HgGaSeTe (space group C2); DFT (PBE); average volume per atom 39 A^3/atom
Ge2ScGaTe5 (space group P3m1); DFT-LDA; average volume per atom 26 A^3/atom
Sc2FeAlO6 (space group C2/m); PET-OMat-S (machine-learned potential); average volume per atom 11 A^3/atom
tetragonal GeO2, pressurized to 5 GPa; PET-OMat-S (machine-learned potential); average volume per atom 10 A^3/atom; vs experiment: GeO2 (P42/mnm) at ambient pressure: volume 9.22 Å³/atom (diffraction)
CdHgSe2 (space group R3m); RPBE; average volume per atom 32 A^3/atom
YScN2 (space group R-3m); PET-MAD-S 1.6 (machine-learned potential); average volume per atom 13 A^3/atom
Cu2ClI (space group P3m1); PET-MAD-S 1.6 (machine-learned potential); average volume per atom 23 A^3/atom
rock-salt CdSe; r²SCAN+rVV10; average volume per atom 23 A^3/atom; vs experiment: CdSe (P63mc): volume 28.05 Å³/atom (diffraction)